According to SevenNet-l3i5 (machine-learned potential), orthorhombic TaTi2HfO8 (#47) has an arithmetic mean of the Voigt and Reuss shear moduli of 85.50 GPa and an E_VRH of 225.7 GPa.
According to DFT-PBE, MnMoN2 (P-6m2) (on the lattice of WMoN2) has an average nearest-neighbor distance ⟨dNN⟩ of 2.158 Å and a mean Mn-site bond distance (CN = 6) of 2.277 Å.
According to DFT-PBEsol, B1 magnesium monoxide (+2.4% equibiaxial strain in (001), other strain components zero) (remark: without LO-TO splitting) has an ω_max(Γ) of 401 1/cm. Experiment gives unstrained MgO (rocksalt, Fm-3m) a highest zone-centre phonon of 396.5 cm⁻¹ (single crystal, 295 K, infrared reflectance).
At the rev-vdW-DF2 level, tetragonal ordered Ge0.5Sn0.5O (#99) shows a formation energy per atom of -1.33 eV per atom.
According to DFT-PBE, LaGaO3 (Imma) (+1.5% uniaxial strain along [001], other dimensions held) has an electron band mass of 0.40 m_0.
According to DFT-PBE, monoclinic AlGaScLuO6 (#8) has a formation energy per atom of -2.92 eV per atom.
At the DFT-PBE level, KLiMnS2 (I-4m2) (remark: not the ground state) shows a highest spin moment of any atom of 4.086 Bohr magnetons.
According to DFT-PBE, rhombohedral In2CN (#166) (lattice parameters set to Sc2CN values) has a B0 of 230 GPa.
At the MACE-MPA-0 (machine-learned potential) level, tetragonal BaCsClI2 (#123) shows a formation energy per atom of -2.00 eV per atom.
According to GW (G₀W₀@LDA), cubic Cu4OS (#215) (uniaxial strain ∥ [111]: +2%) has a theoretical smallest direct gap of 1.722 eV.
According to HSE03, SnPb2Si3Ge6 (P31m) (-1.6% biaxial strain in the (0001) plane) has a theoretical energy band gap of 0.00 eV.
At the DFT-PBE level, cinnabar-type cadmium(II) telluride (#152) (-0.75% equibiaxial strain in (0001)) shows a lattice strain perpendicular to the (0001) planes of 0.732 %.